Simulation summary

DFT-PBEsol predicts that the (010) surface of PdSe2 (space group Pa-3) (12.7 Å film) has an electron work function of 4.90 eV. As measured, PdSe2 (puckered pentagonal layered, Pbca) has a work function of 4.88 eV (film, 20 layers, Kelvin probe force microscopy).
DFT (LDA) predicts that a 2D form of SnCuO2 (space group P4mm, No. 99) (2 layers) (remark: doubtful) has an electron work function of 5.47 eV.